monoclinic LuTaO4 (C2/m)
functional: rSCAN
electron band mass: 1.06 m_0

orthorhombic GeSiO4 (Cmmm), (010) surface, 15.3 Å thin film
functional: MS2
EA: 5.3 eV

ScAu2, (001)-oriented film, thickness ≈ 13 Å, Ag substituted for the outermost Au
functional: PBEsol+SOC
workfunction: 4.4 eV

MgC2 (I4/mmm), (001) surface, 8.4 Å film
functional: HSE06@PBE
EA: 3.7 eV

orthorhombic YAlGe (Cmcm), (010) surface, 15.5 Å thin film
functional: DFT-PBE
remark: doubtful: it includes the strain energy of another functional's geometry
E_surf: 1.2 J/m^2

trigonal Mg2Cd4S5Se (P3m1)
functional: DFT-PBE
theoretical widest gap in the density of states around E_F: 1.453 eV
theoretical E_LUMO − E_HOMO: 1.453 eV

orthorhombic PbSn3O8 (Cmmm)
functional: DFT-PBE
remark: doubtful: it includes the strain energy of another functional's geometry
ΔH_f: -1.3 eV/atom

AlAsN2O (Cc)
functional: SevenNet-0 (machine-learned potential)
V/N: 14 A^3/atom

rhombohedral In2Al3As5 (R3m), (11-20) surface, 8.3 Å thin film
functional: DFT-PBEsol
EA: 4.1 eV

Ti2HfCN2 (P-3m1), (10-10) surface, 5.3 Å film
functional: WC
theoretical bandgap energy: 0.0 eV

tetragonal KNbO3, neutral vacant potassium site, 30 atoms per supercell
functional: DFT-HSE06
theoretical widest gap in the density of states around E_F: 2.310 eV
theoretical E_LUMO − E_HOMO: 0.000 eV
net magnetic moment of the simulation cell (spin only): 1 μ_B
maximum local spin moment: 0.159 μ_B

orthorhombic Co2Si
functional: CHGNet 0.3.0 (machine-learned potential)
V/N: 11 A^3/atom
measured: volume 10.89 Å³/atom (diffraction)

monoclinic Au7Cu (C2/m), neutral vacant gold site (site 3 of 4), 24-atom supercell, Au-rich conditions
functional: SevenNet-0 (machine-learned potential)
formation enthalpy: 0.4 eV

monoclinic CoNi4 (C2/m), (001) surface, 5.2 Å thin film
functional: DFT-r2SCAN
net magnetic moment μ: 1.0 μB/atom

OsSb2 (Pnnm), Nb substituting for Os, 1 in 8
functional: DFT-r2SCAN
energy of substitution: 0.7 eV

trigonal NbWSe2Te2 (P3m1), chlorine dopant on a selenium site (next to 3 Nb), 1/8 substitution
functional: rev-vdW-DF2
density of electronic states g(E) within roughly 0.4 eV on either side of the Fermi level: 0.345 states/eV per atom

rhombohedral Ag (R-3m), (0001) surface, 7.0 Å thin film
functional: PBE+D3
remark: doubtful: it includes the strain energy of another functional's geometry
E_surf: 1.4 J/m^2
measured: Ag (Fm-3m): mean surface energy 1.14 J/m² (crystal-vapor)

CuAu-ordered InGaSb2 (P-4m2)
functional: DFT-HSE06
remark: doubtful: it includes the strain energy of another functional's geometry
formation energy referenced to the F-43m phases of InSb and GaSb: 17.32 meV atom⁻¹

hexagonal Sr2Cl3I (P-6m2)
functional: PET-OMAD-S (machine-learned potential)
highest Γ-point phonon frequency of the simulation cell: 261.4 cm^-1

tetragonal WMoB2 (I-4m2), (100) surface, 7.8 Å thin film
functional: DFT-PBEsol
E_surf: 4.0 J/m^2

orthorhombic TaVNbWO8 (Imm2)
functional: DFT-PBE
density of electronic states g(E) within roughly 0.4 eV on either side of the Fermi level: 0.356 states/eV per atom

rhombohedral GeBi2Te4 (R3m), atomically thin sheet, 1-layer slab
functional: DFT-PBE
remark: doubtful
ionization energy: 4.7 eV

rhombohedral Zn2SSe (R3m), neutral vacant zinc site (next to 1 S and 3 Se), 28 atoms per supercell, pure elements as reference
functional: DFT-r2SCAN
formation enthalpy: 3.8 eV

Zr2N2ClBr, Bi substituting for Zr (site 1 of 2) in a sheet, 1 in 8
functional: HSEsol
theoretical widest gap in the density of states around E_F: 2.159 eV
theoretical E_LUMO − E_HOMO: 0.442 eV
maximum local spin moment: 0.121 μ_B